crystal	symmetry	system	theory	remark	result	experimental value
mercury sulfide	Pnma, no. 62	-	rev-vdW-DF2	-	hole eff. mass (directional harmonic avg.) 0.747 m0	-
YLuCd2P2O2	P2/m, no. 10	-	DFT (LDA)	doubtful: it includes the strain energy of another functional's geometry	E_form -1.84 eV/atom	-
MnPd	P4/mmm, no. 123	+0.75% axial strain in the [001] direction	optB86b-vdW	-	mean atomic volume 14.3 Å3/atom	unstrained MnPd (P4/mmm): volume = 14.84 Å³/atom (diffraction)
CoPt3	C2/m, no. 12	90° spiral spin structure	AM05	-	magnetic moment 0.00 μB/atom	Co0.25Pt0.75 (Pm-3m): saturation moment per atom = 0.61 μB
ordered In0.25Al0.5Ga0.25P0.75As0.25	Pm, no. 6	-	B3LYP	-	calculated band gap E_g 2.60 eV	-
NiPtIn3	P2/m	-	DFT-r2SCAN	-	density 10.41 g/cm³; mean nearest-neighbour (NN) spacing 2.699 Å; lattice parameter along the a axis 5.422 Å; length of lattice vector b 4.502 Å; unit-cell parameter c 7.813 Å; conventional-cell β 90.23 degrees	-
magnesium telluride	P42/mnm, no. 136	-	DFT-PBEsol	-	energy at which optical absorption first reaches 10 per micrometre 3.304 eV; optical reflectivity at a wavelength of 589 nm 21.02 %; refractive index at 589 nm 2.693; 589 nm extinction coefficient 0.000; refractive index at 193 nm 1.410; 193 nm extinction coefficient 2.335	-
Co3Cu7	C2/m	-	DFT-PBEsol	-	average of the 12 shortest interatomic distances from the Cu site 2.507 Å	-
SiC	P3m1	-1% uniaxial strain along [1-100]	DFT-HSE06	-	calculated lowest direct bandgap 3.876 eV; median optical transition energy E_med 8.933 eV; total energy per atom referenced to zero strain 1.643 meV/atom; applied uniaxial stress (σ > 0 for tension) -5.055 GPa	unstrained SiC (3C, F-43m): smallest direct gap = 6.0 eV (298 K)
TaW3Cu2	Cmmm, no. 65	-	DFT-PBEsol	-	DOS within ~0.2 eV of E_F 0.660 states/eV per atom; shear modulus (VRH average) 82.39 GPa; isotropic Young's modulus in the Voigt–Reuss–Hill (VRH) scheme 221.7 GPa; Hill-averaged Poisson ratio 0.346; longitudinal acoustic velocity (polycrystalline average) 4.647 km s⁻¹; aggregate shear-wave velocity V_S 2.257 km s⁻¹	-
Y3GaO6	Cmc21, no. 36	+2.4% axial strain in the [100] direction	DFT-HSE06	-	largest Y–ligand distance in the first coordination shell 2.573 Å; average transverse strain -0.531 %	-
Cu2InAlS2Se2	P1	-	rSCAN	doubtful: it includes the strain energy of another functional's geometry	E_form -0.73 eV/atom	-
silver gallium oxide	Pna21, no. 33	-	DFT-HSE06	-	calculated band gap E_g 1.88 eV	band gap = 2.1 eV (β)
Hf6CuTeSe	P-6, no. 174	-	SevenNet-l3i5 (machine-learned potential)	without LO-TO splitting	highest phonon wavenumber at q = 0 (without LO–TO splitting) 205 cm^-1	-
alpha-molybdenum ditelluride	-	(11-20) biaxial strain, ε = +0.75%	r2SCAN+rVV10	-	mean atomic volume 26.0 Å3/atom	unstrained MoTe2 (P63/mmc): volume = 24.96 Å³/atom (diffraction)
BiSeBr	P21/m	-	SevenNet-0+D3(BJ) (machine-learned potential)	doubtful: it relaxed to a cell whose proportions differ from the given one's by over 8%	mean atomic volume 30.7 Å3/atom	-